Calculated properties

GdThTe₆ (Amm2) by r²SCAN+rVV10 => barrier height for layer gliding 4.11 meV Å⁻²
Ba2Rh2Pb (C2/c), (20-1) surface by DFT-r2SCAN => work function 2.66 eV
Nd₄Bi₃ (I4̄3d) by DFT-r2SCAN (remark: 4f moments left out) => largest atom-resolved magnetic moment 0.29 μ_B, μ0M 0.13 T, absolute spin polarisation at the Fermi level 19 %, energy of the lowest non-ferromagnetic order relative to the ferromagnetic state 12 meV per magnetic atom
thorium monophosphide (Fm3̄m) by DFT-r2SCAN => bulk modulus 117 GPa; vs expt.: bulk modulus = 137 GPa (high-pressure X-ray diffraction)
G-phase Ti₆Ni₁₆Si₇ by DFT-r2SCAN => average volume per atom 11.8 Å^3/atom
CaMg3Cu (Pnma), (102) surface by DFT-r2SCAN => work function 3.19 eV
Pd2In (Pnma) by DFT-r2SCAN => formation energy -0.56 eV atom⁻¹; vs expt.: formation enthalpy = -181.2 kJ/mol (powder, 320 K, liquid-tin solution calorimetry)
BaAu₄Zn₆ (303̄1) surface (P6̄m2) by DFT-r2SCAN => surface formation energy 0.81 J/m2
SrRhPtSn₂ (111) surface (P4/nmm) by DFT-r2SCAN => work function 3.86 eV
Pd8Bi (I4/mmm) by DFT-r2SCAN => formation energy -0.13 eV atom⁻¹
Ba₆Y₂Al₄O₁₅ (P2/c) by DFT-r2SCAN => magnetization M 0.00 μ_B/atom
Ni2N (P4/mmm) by DFT-r2SCAN => magnetization M 0.00 μ_B/atom